Calculated properties

1. In₃PSb₂ (space group I4/mmm), uniaxially strained by -0.8% along [100]: SevenNet-0 (machine-learned potential) strain energy -0.378 meV/atom, uniaxial stress (tension positive) -0.080 GPa
2. LiNbO3-type lithium metatantalate, uniaxially strained by +1% along [112̄0]: PBE calculated energy gap 3.8 eV; vs experiment: unstrained LiTaO3 (R3c): band gap = 4.8 eV (powder, UV-vis diffuse reflectance)
3. Sr2HfNbO6 (space group P4/mmm): LDA lattice constant a 5.695 angstrom, lattice parameter c 4.025 angstrom, mass per unit volume 6.902 g/cm3, average distance from each atom to its closest neighbor 2.168 angstrom, minimum first-shell coordination distance d_min of Sr 2.847 angstrom, longest Sr–X distance (X = first-shell neighbor) 2.848 angstrom
4. In₄PAsSb₂ (space group R3m): PBE lattice constant a 4.493 angstrom, lattice parameter c 44.16 angstrom, mass per unit volume 5.217 g/cm3, average distance from each atom to its closest neighbor 2.695 angstrom, minimum first-shell coordination distance d_min of P 2.584 angstrom, longest P–X distance (X = first-shell neighbor) 2.697 angstrom
5. GeSi₅ (space group P2/m), external pressure of 1 GPa: GFN1-xTB (tight binding) hole eff. mass (directional harmonic avg.) 0.277 m_e
6. ZB indium monophosphide, +2.4% shear, axes [110] and [001]: Vashishta (force field) softest optical mode frequency at q = 0 (negative if unstable) 317.7 cm-1
7. titanium monosilicide (TiSi) (space group Cmmm): r2SCAN density of states N(E) averaged over approximately E_F ± 0.2 eV 0.538 states/eV per atom, mean Fermi velocity ⟨v_F⟩ 4.815 10⁵ m/s
8. Ag₃CuCo₂Sn₂ (space group Amm2), uniaxially strained by +1.5% along [100]: CHGNet 0.3.0 (machine-learned potential) strain energy 0.919 meV/atom, uniaxial stress (tension positive) 1.165 GPa
9. ordered Hf₀.₁₂₅Ti₀.₈₇₅Si (space group Pm), uniaxially strained by -0.5% along [010]: MACE-MPA-0 (machine-learned potential) V/N 15 Å^3/atom
10. InGaPAs (space group Cm), -1.5% (001) biaxial strain: PBE lattice constant a 13.52 angstrom, b 4.065 angstrom, lattice parameter c 7.237 angstrom, mass per unit volume 4.913 g/cm3, average distance from each atom to its closest neighbor 2.454 angstrom, minimum first-shell coordination distance d_min of In 2.553 angstrom
11. SnAl₂ (space group P3̄m1): PBEsol V/N 20 Å^3/atom
12. Sr₂MnO₄ (space group I4/mmm): WC (remark: not the ground state) magnetization M 0.4 μB per atom
13. LiLa2RuO6 (space group P21/c), -0.75% uniaxial strain along [010]: MACE-MPA-0 (machine-learned potential) (remark: not the ground state) V/N 13 Å^3/atom; vs experiment: unstrained LiLa2RuO6 (P21/c): volume = 12.20 Å³/atom (diffraction)
14. Al₃B₃N₅As (space group P3m1): rev-vdW-DF2 V/N 13 Å^3/atom
15. cubic trilithium bismuthide (space group Fm3̄m), uniaxially strained by -2.25% along [111]: PET-OMat-S (machine-learned potential) (remark: without LO-TO splitting) highest Γ-point phonon frequency 338 cm-1
16. Li₂PtH₄ (space group I4/mmm): MACE-MPA-0+D3(BJ) (machine-learned potential) bulk modulus B 38 GPa
17. SnSTe (space group P3m1): revPBE+D3 calculated energy gap 0.0 eV
18. Si₃GeSn₂ (space group I4̄m2), external pressure of 1 GPa: PBE (remark: without LO-TO splitting) highest Γ-point phonon frequency 363 cm-1
19. Nb₄CN₂ (space group I4/mmm): PBEsol mass per unit volume 8.239 g/cm3, average distance from each atom to its closest neighbor 2.134 angstrom, lattice constant a 4.381 angstrom, lattice parameter c 8.644 angstrom, average distance from the Nb site to the atoms in its nearest-neighbour shell 2.174 angstrom
20. ordered AlP₀.₆Sb₀.₄ (space group R3m): SCAN V/N 24 Å^3/atom
21. HfWC (space group P3m1): PET-OMat-S (machine-learned potential) V/N 14 Å^3/atom
22. NaCdP (space group P6₃mc): PBE0 calculated energy gap 1.6 eV
23. fcc nickel: PBE (remark: doubtful) mass per unit volume 8.956 g/cm3; vs experiment: density = 8.9 g/cm³ (cubic, 293 K)
24. 1T-niobium(IV) selenide (space group P3̄m1), -0.5% (0001) biaxial strain: GFN1-xTB (tight binding) softest optical mode frequency at q = 0 (negative if unstable) 104.9 cm-1